ScGaN2 [R-3m] by GGA-PBEsol (remark: doubtful: it includes the strain energy of another functional's geometry) -> formation energy from the elements -1.10 eV atom⁻¹
NiPd2In [F-43m], at 6 GPa by GGA-PBEsol -> electronic DOS in a window of about ±0.2 eV centered on the Fermi energy 0.504 states/eV per atom, Fermi velocity averaged over the Fermi surface 5.277 10⁵ m/s
BaAl2 [Fd-3m], on the lattice of CaAl2 by r²SCAN -> calculated electronic band gap 0.00 eV
Sr2ZrHfO6 [P4mm] by MACE-MPA-0 (machine-learned potential) -> elastic tensor component C44 36.08 GPa, ν (Hill average) 0.312, polycrystalline P-wave velocity 6.022 km s⁻¹, isotropic aggregate V_S 3.149 km s⁻¹, Debye temperature derived from elastic moduli 429.4 K
LaNaTa2O7 [I-4m2] by HSE -> calculated direct band gap 4.119 eV
RhMn [P4/mmm] by LDA (remark: not the ground state) -> formation energy from the elements -0.02 eV atom⁻¹
GeSi5 [I-4m2], biaxial ε_∥ = -1.5%, (001) plane by r²SCAN -> cell volume per atom 20.1 A^3/atom
Ge2SbAsTe5 [P3m1] by LDA (remark: doubtful: it includes the strain energy of another functional's geometry) -> formation energy from the elements -0.06 eV atom⁻¹
ordered Ge1.5Si1.5N4 [Imm2], uniaxially strained by +0.75% along [100] by PBE+D3(BJ) -> hole effective mass (harmonic mean over directions) 0.776 m_e
layered perovskite Sr2MoO4 [I4/mmm], at 4 GPa by PET-OMAD-S (machine-learned potential) -> cell volume per atom 13.4 A^3/atom
ZrMoNi6 [Pmm2] by EAM (force field) (remark: without LO-TO splitting) -> highest-frequency Γ mode without LO–TO splitting 316 cm^-1
ordered In0.75Ga0.25P [Pmmm], at a pressure of 3 GPa by PW91 -> calculated electronic band gap 0.00 eV; vs experiment: In0.75Ga0.25P (P63mc): band gap 1.6 eV (nanostructure, 10 K, photoluminescence assigned to band-to-band emission)
WPtTe4 [P2/m] by rVV10 -> cell volume per atom 27.6 A^3/atom
CaSO4 [P6222] by GGA-PBEsol -> formation energy from the elements -2.32 eV atom⁻¹; vs experiment: formation enthalpy -1423.7 kJ/mol, or -2.4593 eV/atom (soluble α, 298.15 K)
Y3FeO6 [Cmc21] by PBE+U -> cell volume per atom 13.6 A^3/atom
Ni2CuSn [F-43m] by GGA-PBE -> electronic DOS in a window of about ±0.2 eV centered on the Fermi energy 0.578 states/eV per atom, Fermi velocity averaged over the Fermi surface 5.978 10⁵ m/s